Calculated properties

When BaInAlO4 (barium indium aluminum oxide) [R3m, rhombohedral] is calculated with MACE-MPA-0 (machine-learned potential) (remark: without LO-TO splitting), the highest Γ-point phonon frequency is 722 1/cm.

We ran SevenNet-l3i5 (machine-learned potential) on RuCoNi2 [Cc] (remark: without LO-TO splitting) and found that its highest Γ-point phonon frequency is 310 1/cm.

We ran SevenNet-0 (machine-learned potential) on ordered HgSe0.5Te0.5 [P3m1, trigonal] (+3% strain applied along the [11-20] axis) (remark: without LO-TO splitting) and found that its highest Γ-point phonon frequency is 143 1/cm.

We ran PET-OMAD-S (machine-learned potential) on InB5AsSb5 [Cm] (remark: without LO-TO splitting) and found that its highest Γ-point phonon frequency is 614 1/cm.

We ran SevenNet-0 (machine-learned potential) on SrAl2SnO6 (strontium aluminum tin oxide) [R32, rhombohedral] (remark: without LO-TO splitting) and found that its highest Γ-point phonon frequency is 754 1/cm.

We ran SevenNet-l3i5 (machine-learned potential) on Pd3Bi2Se2 [R-3m] (remark: without LO-TO splitting) and found that its highest Γ-point phonon frequency is 210 1/cm.

We ran DFT-PBEsol on Sr2HfTiO6 (strontium hafnium titanium oxide) [Amm2, orthorhombic] (remark: without LO-TO splitting) and found that its highest Γ-point phonon frequency is 782 1/cm.

When GaAs (gallium monoarsenide) is calculated with DFT-PBEsol (remark: without LO-TO splitting), the highest Γ-point phonon frequency is 264 1/cm. Experiment gives it a highest zone-centre phonon of 269.1 cm⁻¹ (polycrystal, 295 K, micro-Raman).

When GaBN2 [P-4m2, tetragonal] is calculated with DFT-PBEsol (remark: without LO-TO splitting), the highest Γ-point phonon frequency is 935 1/cm.

When BaSrCaMgSn2O8 [P3m1, trigonal] is calculated with rigid-ion Morse (force field) (remark: without LO-TO splitting), the highest Γ-point phonon frequency is 877 1/cm.

When LaH2 (lanthanum dihydride) [Fm-3m, cubic] (cell parameters taken from LuH2) is calculated with DFT-PBEsol (remark: without LO-TO splitting), the highest Γ-point phonon frequency is 1374 1/cm.

When the Ni-Zn-Pb compound Ni2ZnPb [Fm-3m, cubic] is calculated with PET-OMat-S (machine-learned potential) (remark: without LO-TO splitting), the highest Γ-point phonon frequency is 163 1/cm.